BaNa2O in I4/mmm, spin-orbit: if heavy; r²SCAN; minimum eigenvalue of the electron-phonon resistivity tensor ρe-ph at 300 K: 5.73 uOhm cm; resistivity anisotropy ρ_max/ρ_min: 176.57; ρph(77 K) from Ziman's formula (r2SCAN, with any SOC correction): 1.53 uOhm cm; relative increase in electron-phonon resistivity with temperature at 300 K in r²SCAN (spin-orbit correction included, if any): 0.354 % per K; electron Drude lifetime τD at T = 300 K from r2SCAN, with spin–orbit correction if any: 46.9 fs; plasma frequency ωp (r²SCAN, with any spin-orbit correction): 3.49 eV
Ni9In7Ga2 in P6/mmm; r²SCAN; minimum eigenvalue of the electron-phonon resistivity tensor ρe-ph at 300 K: 3.26 uOhm cm; resistivity anisotropy ρ_max/ρ_min: 8.99; phonon-limited resistivity at 77 K from the Ziman formula (r2SCAN): 1.23 uOhm cm; temperature coefficient of the phonon-limited resistivity at 300 K in r2SCAN: 0.362 % per K; Drude mean free time of electrons at 300 K from the r2SCAN functional: 24.0 fs; plasma energy ħω_p (r2SCAN): 5.06 eV
zirconium monogermanide (ZrGe) in Cmcm, spin-orbit: if heavy; r²SCAN; minimum eigenvalue of the electron-phonon resistivity tensor ρe-ph at 300 K: 23.00 uOhm cm; resistivity anisotropy ρ_max/ρ_min: 1.20; ρph(77 K) from Ziman's formula (r2SCAN, with any SOC correction): 3.62 uOhm cm; relative increase in electron-phonon resistivity with temperature at 300 K in r²SCAN (spin-orbit correction included, if any): 0.368 % per K; electron Drude lifetime τD at T = 300 K from r2SCAN, with spin–orbit correction if any: 16.7 fs; plasma frequency ωp (r²SCAN, with any spin-orbit correction): 3.36 eV
orthorhombic nickel monogermanide in Pnma; r²SCAN; minimum eigenvalue of the electron-phonon resistivity tensor ρe-ph at 300 K: 9.76 uOhm cm
Ti2InC in P63/mmc, spin-orbit: if heavy; r²SCAN; minimum eigenvalue of the electron-phonon resistivity tensor ρe-ph at 300 K: 8.74 uOhm cm; resistivity anisotropy ρ_max/ρ_min: 4.82; ρph(77 K) from Ziman's formula (r2SCAN, with any SOC correction): 1.05 uOhm cm; relative increase in electron-phonon resistivity with temperature at 300 K in r²SCAN (spin-orbit correction included, if any): 0.430 % per K; electron Drude lifetime τD at T = 300 K from r2SCAN, with spin–orbit correction if any: 31.4 fs; plasma frequency ωp (r²SCAN, with any spin-orbit correction): 3.62 eV
Au6Ag9KRb2 in P6/mmm; r²SCAN; minimum eigenvalue of the electron-phonon resistivity tensor ρe-ph at 300 K: 5.30 uOhm cm; resistivity anisotropy ρ_max/ρ_min: 2.82; phonon-limited resistivity at 77 K from the Ziman formula (r2SCAN): 2.10 uOhm cm; temperature coefficient of the phonon-limited resistivity at 300 K in r2SCAN: 0.340 % per K; Drude mean free time of electrons at 300 K from the r2SCAN functional: 17.4 fs; plasma energy ħω_p (r2SCAN): 5.51 eV
In4Mg7 in P-6m2; r²SCAN; minimum eigenvalue of the electron-phonon resistivity tensor ρe-ph at 300 K: 9.15 uOhm cm
Sc4N3 in R-3m; GGA-PBEsol; minimum eigenvalue of the electron-phonon resistivity tensor ρe-ph at 300 K: 12.70 uOhm cm; resistivity anisotropy ρ_max/ρ_min: 7.23; resistivity due to phonon scattering at 77 K, calculated with Ziman's formula: 0.61 uOhm cm; phonon-limited (1/ρ)(dρ/dT) at T = 300 K: 0.501 % per K; electron momentum relaxation time at 300 K (Drude model): 30.3 fs; unscreened plasma energy ħω_p calculated with the PBEsol functional: 3.01 eV
Hf3MgB4C2 in R-3m; GGA-PBEsol; minimum eigenvalue of the electron-phonon resistivity tensor ρe-ph at 300 K: 16.59 uOhm cm; resistivity anisotropy ρ_max/ρ_min: 1.07; resistivity due to phonon scattering at 77 K, calculated with Ziman's formula: 1.40 uOhm cm; phonon-limited (1/ρ)(dρ/dT) at T = 300 K: 0.503 % per K; electron momentum relaxation time at 300 K (Drude model): 21.3 fs; unscreened plasma energy ħω_p calculated with the PBEsol functional: 3.64 eV
Cu2Ni5La4 in P2/m; r²SCAN; minimum eigenvalue of the electron-phonon resistivity tensor ρe-ph at 300 K: 40.10 uOhm cm
HfN in P63/mmc; r²SCAN; minimum eigenvalue of the electron-phonon resistivity tensor ρe-ph at 300 K: 20.05 uOhm cm; resistivity anisotropy ρ_max/ρ_min: 2.20; phonon-limited resistivity at 77 K from the Ziman formula (r2SCAN): 3.48 uOhm cm; temperature coefficient of the phonon-limited resistivity at 300 K in r2SCAN: 0.437 % per K; Drude mean free time of electrons at 300 K from the r2SCAN functional: 24.2 fs; plasma energy ħω_p (r2SCAN): 2.53 eV; vs measured: HfN (Fm-3m): plasma energy = 8.09 eV (film, 295 K, Drude-Lorentz fit to published optical spectra)
L12 Ni3Co in Pm-3m; GGA-PBEsol; minimum eigenvalue of the electron-phonon resistivity tensor ρe-ph at 300 K: 1.92 uOhm cm; mean spin polarisation of the phonon-limited current: 89 %; magnitude of the average transport spin polarization (electron–phonon scattering only): 89 %; phonon-limited current spin polarization P, maximized over direction: 89 %
KNaTaWO6 in R3m; GGA-PBEsol; minimum eigenvalue of the electron-phonon resistivity tensor ρe-ph at 300 K: 14.33 uOhm cm; resistivity anisotropy ρ_max/ρ_min: 2.40; resistivity due to phonon scattering at 77 K, calculated with Ziman's formula: 1.17 uOhm cm; phonon-limited (1/ρ)(dρ/dT) at T = 300 K: 0.494 % per K; electron momentum relaxation time at 300 K (Drude model): 24.0 fs; unscreened plasma energy ħω_p calculated with the PBEsol functional: 3.38 eV
nickel diphosphide (NiP2) in Pnnm; GGA-PBEsol; minimum eigenvalue of the electron-phonon resistivity tensor ρe-ph at 300 K: 17.43 uOhm cm; resistivity anisotropy ρ_max/ρ_min: 1.24; resistivity due to phonon scattering at 77 K, calculated with Ziman's formula: 1.78 uOhm cm; phonon-limited (1/ρ)(dρ/dT) at T = 300 K: 0.422 % per K; electron momentum relaxation time at 300 K (Drude model): 30.5 fs; unscreened plasma energy ħω_p calculated with the PBEsol functional: 2.83 eV
Au2Ag3Rb in P6/mmm; GGA-PBEsol; minimum eigenvalue of the electron-phonon resistivity tensor ρe-ph at 300 K: 4.55 uOhm cm; resistivity anisotropy ρ_max/ρ_min: 2.65; resistivity due to phonon scattering at 77 K, calculated with Ziman's formula: 1.73 uOhm cm; phonon-limited (1/ρ)(dρ/dT) at T = 300 K: 0.341 % per K; electron momentum relaxation time at 300 K (Drude model): 21.3 fs; unscreened plasma energy ħω_p calculated with the PBEsol functional: 5.43 eV
L21 ZnNi2Ge; GGA-PBEsol; minimum eigenvalue of the electron-phonon resistivity tensor ρe-ph at 300 K: 17.57 uOhm cm; resistivity anisotropy ρ_max/ρ_min: 1.00; resistivity due to phonon scattering at 77 K, calculated with Ziman's formula: 3.68 uOhm cm; phonon-limited (1/ρ)(dρ/dT) at T = 300 K: 0.345 % per K; electron momentum relaxation time at 300 K (Drude model): 6.1 fs; unscreened plasma energy ħω_p calculated with the PBEsol functional: 6.78 eV
HfZrO in P31m; r²SCAN; minimum eigenvalue of the electron-phonon resistivity tensor ρe-ph at 300 K: 24.39 uOhm cm; resistivity anisotropy ρ_max/ρ_min: 2.53; phonon-limited resistivity at 77 K from the Ziman formula (r2SCAN): 5.76 uOhm cm; temperature coefficient of the phonon-limited resistivity at 300 K in r2SCAN: 0.378 % per K; Drude mean free time of electrons at 300 K from the r2SCAN functional: 18.3 fs; plasma energy ħω_p (r2SCAN): 2.56 eV
ZnCu2Y in P63/mmc; r²SCAN; minimum eigenvalue of the electron-phonon resistivity tensor ρe-ph at 300 K: 19.79 uOhm cm; resistivity anisotropy ρ_max/ρ_min: 2.11; phonon-limited resistivity at 77 K from the Ziman formula (r2SCAN): 4.47 uOhm cm; temperature coefficient of the phonon-limited resistivity at 300 K in r2SCAN: 0.351 % per K; Drude mean free time of electrons at 300 K from the r2SCAN functional: 6.6 fs; plasma energy ħω_p (r2SCAN): 5.58 eV
YHF in P4/nmm, spin-orbit: if heavy; r²SCAN; minimum eigenvalue of the electron-phonon resistivity tensor ρe-ph at 300 K: 19.81 uOhm cm; resistivity anisotropy ρ_max/ρ_min: 79.72; ρph(77 K) from Ziman's formula (r2SCAN, with any SOC correction): 4.01 uOhm cm; relative increase in electron-phonon resistivity with temperature at 300 K in r²SCAN (spin-orbit correction included, if any): 0.397 % per K; electron Drude lifetime τD at T = 300 K from r2SCAN, with spin–orbit correction if any: 11.8 fs; plasma frequency ωp (r²SCAN, with any spin-orbit correction): 3.74 eV
Heusler SnPd2Sc; GGA-PBEsol; minimum eigenvalue of the electron-phonon resistivity tensor ρe-ph at 300 K: 51.49 uOhm cm; resistivity anisotropy ρ_max/ρ_min: 1.00; resistivity due to phonon scattering at 77 K, calculated with Ziman's formula: 11.71 uOhm cm; phonon-limited (1/ρ)(dρ/dT) at T = 300 K: 0.340 % per K; electron momentum relaxation time at 300 K (Drude model): 5.0 fs; unscreened plasma energy ħω_p calculated with the PBEsol functional: 4.37 eV
Li2Rh in P6/mmm, spin-orbit: if heavy; r²SCAN; minimum eigenvalue of the electron-phonon resistivity tensor ρe-ph at 300 K: 1.64 uOhm cm; resistivity anisotropy ρ_max/ρ_min: 20.32; ρph(77 K) from Ziman's formula (r2SCAN, with any SOC correction): 0.68 uOhm cm; relative increase in electron-phonon resistivity with temperature at 300 K in r²SCAN (spin-orbit correction included, if any): 0.374 % per K; electron Drude lifetime τD at T = 300 K from r2SCAN, with spin–orbit correction if any: 29.3 fs; plasma frequency ωp (r²SCAN, with any spin-orbit correction): 6.11 eV
PtCo7 in Fm-3m; GGA-PBEsol; minimum eigenvalue of the electron-phonon resistivity tensor ρe-ph at 300 K: 4.04 uOhm cm; mean spin polarisation of the phonon-limited current: 90 %; magnitude of the average transport spin polarization (electron–phonon scattering only): 90 %; phonon-limited current spin polarization P, maximized over direction: 90 %
Zr4BeSiB6 in Pmm2; r²SCAN; minimum eigenvalue of the electron-phonon resistivity tensor ρe-ph at 300 K: 9.01 uOhm cm; resistivity anisotropy ρ_max/ρ_min: 1.34; phonon-limited resistivity at 77 K from the Ziman formula (r2SCAN): 0.67 uOhm cm; temperature coefficient of the phonon-limited resistivity at 300 K in r2SCAN: 0.479 % per K; Drude mean free time of electrons at 300 K from the r2SCAN functional: 34.0 fs; plasma energy ħω_p (r2SCAN): 3.73 eV
Mo7NbAsSe in P4mm, spin-orbit: if heavy; r²SCAN; minimum eigenvalue of the electron-phonon resistivity tensor ρe-ph at 300 K: 28.68 uOhm cm; resistivity anisotropy ρ_max/ρ_min: 15.02; ρph(77 K) from Ziman's formula (r2SCAN, with any SOC correction): 6.45 uOhm cm; relative increase in electron-phonon resistivity with temperature at 300 K in r²SCAN (spin-orbit correction included, if any): 0.363 % per K; electron Drude lifetime τD at T = 300 K from r2SCAN, with spin–orbit correction if any: 7.3 fs; plasma frequency ωp (r²SCAN, with any spin-orbit correction): 4.02 eV